Simulation summary

Task: estimate the hybrid DFT (HSE06) result for rock salt magnesium oxide.
Answer: calculated E_gap 6.59 eV
In the lab, it shows a band gap of 7.8 eV (direct).

Q: What does HSE06+BSE give for orthorhombic MgSi₂O₅ [Cmcm, #63] (with the lattice vectors of MgTi₂O₅)?
A: The n at 589 nm including e–h interaction is 1.953.

Q: What does PET-MAD-S 1.6+D3(BJ) (machine-learned potential) give for monoclinic SrSF₆ [C2, #5]?
A: The volume is 14.4 Å³/atom.

Q: What does hybrid DFT (HSE06) give for cubic Rb₂ScO₆Cl [Fm3̄m, #225]?
A: The calculated E_gap is 2.16 eV.

Task: estimate the HSE06+D3(BJ) result for trigonal Y₄Sb₂S₃ [P3̄m1, #164].
Answer: bulk modulus B 48 GPa

Task: estimate the hybrid DFT (HSE06) result for trigonal AlBP₂ [P3m1, #156].
Answer: calculated minimum direct band gap 2.150 eV

Task: estimate the r2SCAN+rVV10 result for tetragonal MgAu₂Se₄ [I4₁/a, #88] (remark: doubtful: it includes the strain energy of another functional's geometry).
Answer: formation energy from the elements -0.45 eV per atom

Task: estimate the DFT (r2SCAN) result for hexagonal ordered Mg₀.₅Zn₁.₅Pd [P6/mmm, #191].
Answer: room-temperature resistivity 9.9 uOhm cm

Q: What does HSE06+BSE give for β-germanium nitride?
A: The n at 589 nm including e–h interaction is 2.219.
In experiments on Ge3N4 (Fd-3m), the refractive index is 2.4 (Brillouin scattering combined with laser ultrasonics).

Task: estimate the DFT (r2SCAN) result for monoclinic PtAu₃ [C2/m, #12] (+2.4% (001) biaxial strain, out-of-plane dimension fixed).
Answer: calculated E_gap 0.00 eV

Q: What does DFT (r2SCAN) give for AgIr7 [P4/mmm]?
A: The unit-cell edge length a is 2.725 Å, the c-axis lattice parameter is 15.70 Å, the density ρ is 20.70 g/cm³, the average nearest-neighbor distance is 2.690 Å, the shortest Ir nearest-neighbour distance is 2.659 Å and the distance from Ir to its farthest first-shell neighbor is 2.897 Å.

Q: What does DFT (LDA) give for tetragonal SrCo₂In₂ [I4/mmm, #139]?
A: The formation energy from the elements is 0.02 eV per atom.

Task: estimate the MS-PBEl result for SnHfSi2O7 [C2].
Answer: volume 12.9 Å³/atom

Task: estimate the PET-OMAD-S+D3(BJ) (machine-learned potential) result for monoclinic AlPSeS₂ [C2/m, #12].
Answer: bulk modulus B 27 GPa

Q: What does DFT (r2SCAN) give for TiW3 [Immm]?
A: The lowest zone-center optical phonon frequency (negative if imaginary) is 145.9 cm⁻¹.

Q: What does DFT (r2SCAN) give for BaSrScSbO6 [F-43m]?
A: The calculated E_gap is 4.42 eV.

Task: estimate the hybrid DFT (HSE06) result for tetragonal Pd₂CuIn [I4/mmm, #139].
Answer: volume 15.4 Å³/atom

Task: estimate the optB86b-vdW result for In2GaTe3 [P-3m1] (+2% biaxial strain in the (0001) plane).
Answer: calculated E_gap 0.00 eV

Task: estimate the r2SCAN+rVV10 result for rhombohedral Ba₄N₂HI [R3̄m, #166] (ε_[0001] = +2.25%, uniaxial).
Answer: calculated minimum direct band gap 1.470 eV

Task: estimate the DFT (LDA) result for hcp titanium (ε_[112̄0] = -1%, uniaxial).
Answer: mean density of states in a window of roughly ±0.2 eV centred on EF 1.221 states/eV per atom, mean Fermi speed 2.565 10⁵ m/s, strain energy per atom 0.618 meV/atom and uniaxial stress (tension positive) -0.910 GPa

Task: estimate the r2SCAN+D3(BJ) result for LiNbO3-type magnesium titanate [R3c, #161].
Answer: volume 10.1 Å³/atom
In experiments on MgTiO3 (R-3), the volume is 10.25 Å³/atom (diffraction).

Q: What does DFT (r2SCAN) give for cubic Y₆InSnC₂ [Fm3̄m, #225]?
A: The volume is 23.5 Å³/atom.

Task: estimate the r2SCAN+D4 result for moissanite-6H (silicon carbide) ((101̄0) plane strained biaxially by +1%).
Answer: strain energy per atom 3.656 meV/atom and direction-averaged in-plane stress σip (positive for tension) 5.615 GPa

Task: estimate the DFT (PBEsol) result for orthorhombic K₂PdO₂ [Cmc2₁, #36].
Answer: lowest zone-center optical phonon frequency (negative if imaginary) 22.65 cm⁻¹